Calculated properties

Within DSH, monoclinic MgPb$_2$S$_4$Zn in Pm, No. 6 is found to have a calculated smallest direct gap of 3.525 eV. Within PET-MAD-S 1.6 (machine-learned potential), 15R-ZnS in R3m is found to have a volume of 19.6 Å³/atom. As measured, ZnS (R3m) has a volume of 19.85 Å³/atom (15-layer polytype, diffraction). Within DFT-r2SCAN, monoclinic C$_2$Cr$_3$MoNb in Cm, No. 8 (+1% uniaxial strain along [001]) is found to have a volume of 10.8 Å³/atom. Ru2Al3 in I4/mmm (+1.5% uniaxial strain along [100]) was studied in r2SCAN-L, where its volume equals 13.7 Å³/atom. trigonal S$_2$Se$_4$VZr$_2$ in P3m1, No. 156 was studied in mBEEF, where its density of states within about 0.2 eV of the Fermi level equals 0.229 states/eV per atom, its spin polarisation near the Fermi level equals 81.14 % and its largest spin moment on one atom equals 1.658 μB. Within GW (G0W0 from r2SCAN), tetragonal Ge$_3$Se$_5$Sn$_3$Te in P4mm, No. 99 is found to have a calculated smallest direct gap of 0.492 eV. monoclinic InN$_5$Sc$_2$Y$_2$ in C2, No. 5 was studied in DFT-HSE06, where its calculated band gap equals 1.88 eV. hexagonal B$_4$SrTi in P6/mmm, No. 191 was studied in DFT-PBEsol, where its calculated band gap equals 0.00 eV. trigonal Mg$_4$Pb$_2$SSe$_5$ in P3m1, No. 156 (on the lattice of Pb2Cd4SSe5) was studied in DFT-HSE06, where its mean distance to the nearest neighbour equals 2.690 Å and its mean distance from the Mg site to its 4 nearest neighbours equals 2.627 Å. Within revTPSS, cubic Ba$_2$BiO$_6$Ta in Fm$\bar{3}$m, No. 225 (at 2.5 GPa) is found to have a mean electron effective mass of 0.72 m_e. tetragonal AlCu$_2$Mo in P4/mmm, No. 123 was studied in DFT-PBEsol, where its density of states within about 0.2 eV of the Fermi level equals 0.290 states/eV per atom, its mean Fermi velocity equals 6.371 10⁵ m/s, its shear modulus (Hill average) equals 83.05 GPa, its Young's modulus (Hill average) equals 216.3 GPa, its elastic constant C11 equals 273.2 GPa and its elastic constant C12 equals 131.6 GPa. Within PBEsol+DMFT, tetragonal Ag$_3$FeNi$_{12}$ in P4/mmm, No. 123 is found to have a largest lasting moment of a d shell in the paramagnet of 2.437 μB and a largest instantaneous moment of a d shell of 2.682 μB. orthorhombic BaCa$_2$Sn$_4$ in Immm, No. 71 was studied in DFT-HSE06, where its elastic Debye temperature equals 203.1 K. monoclinic AgAu$_2$Cu$_2$Ga$_2$ in C2/m, No. 12 was studied in PET-OMAD-S (machine-learned potential), where its lowest optical phonon at the zone centre (negative if imaginary) equals 66.53 cm⁻¹. rhombohedral Li$_2$O$_6$SeSi in R3, No. 146 was studied in PBE0+SOC, where its calculated band gap equals 6.38 eV. Within DFT-HSE06, orthorhombic Pd$_3$Pt$_3$V$_2$ in Pmmm, No. 47 is found to have a calculated band gap of 0.00 eV. cubic Pd$_3$Sn in Fm$\bar{3}$m, No. 225 was studied in SevenNet-l3i5 (machine-learned potential), where its volume equals 16.6 Å³/atom. Experimentally, Pd3Sn (Pm-3m) has a volume of 15.71 Å³/atom (diffraction). Within MACE-MPA-0 (machine-learned potential), Sr4Sn3O10 in I4/mmm (+2.4% biaxial strain in the (100) plane) is found to have an energy relative to the unstrained cell of 13.66 meV/atom and a mean in-plane stress, positive in tension of 5.968 GPa. orthorhombic Ca$_2$CoRuSn$_4$ in Amm2, No. 38 (+1% biaxial strain in the (001) plane) was studied in DFT-r2SCAN, where its density of states within about 0.2 eV of the Fermi level equals 0.486 states/eV per atom, its energy relative to the unstrained cell equals 2.396 meV/atom and its mean in-plane stress, positive in tension equals 1.729 GPa. Within DFT-PBEsol, monoclinic CoFe$_2$Mn$_3$ in P2/m, No. 10 (-0.5% biaxial strain in the (010) plane) is found to have a net magnetic moment of 0.00 μB/atom. Within RPA@r2SCAN, ZrW2VSi4 in C2/m (remark: doubtful: it includes the strain energy of another functional's geometry) is found to have a formation energy of -0.05 eV/atom. monoclinic CrFeO$_6$Sr$_4$ in C2/m, No. 12 (-0.8% uniaxial strain along [001]) was studied in DFT (LDA), where its largest spin moment on one atom equals 3.289 μB. SiC2N4 in Pn-3m (+3.6% biaxial strain in the (111) plane, other dimensions held) was studied in TASK, where its onset of strong absorption (10 per μm) equals 5.536 eV, its reflectance at 589 nm equals 5.150 %, its refractive index at 589 nm equals 1.587, its extinction coefficient at 589 nm equals 0.000, its refractive index at 193 nm equals 1.563 and its extinction coefficient at 193 nm equals 1.229. Within rev-vdW-DF2, Sn3HfS3Se5 in P3m1 (+2% biaxial strain in the (0001) plane) is found to have a median energy of the optical transitions of 3.573 eV, an energy relative to the unstrained cell of 7.434 meV/atom and a mean in-plane stress, positive in tension of 2.361 GPa.